Ba2O4Si (Fddd, #70) by DFT (PBEsol) -> V/N 17.1 Å3/atom; vs measured: Ba2O4Si (Pnma): volume = 15.84 Å³/atom (diffraction)
TaFeIrZn intermetallic (F-43m, #216) by MS-B86bl -> V/N 13.8 Å3/atom